Calculated properties

Heusler Ru2TaGa (space group No. 225) by r²SCAN → volume 15 Å³ per atom
Ga1 Th2 (space group No. 140) by GGA-PBE → volume 28 Å³ per atom; vs lab value: volume = 27.75 Å³/atom (diffraction)
rhombohedral LaGaO3 by HSE06 → volume 12 Å³ per atom; vs lab value: volume = 11.91 Å³/atom (diffraction)
Ba2 N3 V1 (space group No. 64) by r²SCAN → volume 18 Å³ per atom